RuCuAl2 [P4/mmm], (110)-oriented surface, film thickness 10.7 Å
functional: DFT (PBEsol)
remark: doubtful
DOS at E_F: 0.353 states/eV per atom

Zn3S2Se [Cm], neutral missing sulfur atom (site 4 of 4), vs. pure elements, 36 atoms/cell
functional: PET-OMat-S (machine-learned potential)
defect formation energy: 3.68 eV

Mo2CoS4 [C2/m], (100)-oriented surface, film thickness 11.0 Å
functional: DFT (PBEsol)
E_vac − E_F: 3.89 eV

Zr3Si3N8 [R-3m]
functional: DFT (PBE)
theoretical E_g: 0.00 eV

α-tungsten monoboride
functional: DFT (r2SCAN)
cell volume per atom: 10.4 A^3/atom
measured: volume 10.27 Å³/atom (diffraction)

M-yttrium tantalate, (010)-oriented surface, film thickness 5.5 Å
functional: BLYP
VBM depth below vacuum: 6.72 eV

MgCd5Te5Se [Cm]
functional: PBE0@PBE
theoretical E_g: 2.21 eV

SnGeC2 [Cm]
functional: DFT (PBEsol)
maximum phonon frequency at Γ (simulation cell): 714.7 cm^-1
alloy formation enthalpy from the P63mc parent compounds SnC and GeC: 28.67 meV/atom

rhombohedral sodium niobium oxide [R3c], tantalum incorporated on the niobium sublattice, sublattice concentration 1/8
functional: PBE0@PBE
theoretical widest band gap in the vicinity of the Fermi level: 5.315 eV
theoretical HOMO-LUMO gap: 5.315 eV
measured: undoped NaNbO3 (Pbcm): band gap 3.4 eV (photoconductivity)

InAl2PAs2 [Cm], neutral aluminum on the indium site, cell size N_atoms = 30
functional: HSE06@PBE
theoretical widest band gap in the vicinity of the Fermi level: 2.204 eV
theoretical HOMO-LUMO gap: 2.204 eV

WMoSe3S [P3m1]
functional: GFN1-xTB (tight binding)
cell volume per atom: 18.7 A^3/atom

Al3GaO6 [Cm], germanium incorporated on the aluminum sublattice (site 3 of 3), sublattice concentration 1/12
functional: DFT (r2SCAN)
theoretical widest band gap in the vicinity of the Fermi level: 2.880 eV
theoretical HOMO-LUMO gap: 0.583 eV
measured: Al3GaO6 (alloy, R-3c): band gap 7.88 eV (film, XPS energy-loss onset)

SnSSe [Cm], 2D form, 2 layers thick
functional: DFT-LDA
remark: doubtful
VBM depth below vacuum: 6.27 eV

BiFeO2S [P4mm], neutral fluorine in an interstitial position, cell size N_atoms = 30
functional: DFT (r2SCAN)
theoretical widest band gap in the vicinity of the Fermi level: 1.144 eV
theoretical HOMO-LUMO gap: 0.000 eV

MgFeClI2Br, 2D form
functional: DFT (PBE)
net spin moment: 0.67 μB/atom

A15 Ta3Au [Pm-3n], zinc incorporated on the gold sublattice, 25% Zn-doped
functional: DFT (PBE)
DOS near E_F (about ±0.4 eV): 0.844 states/eV per atom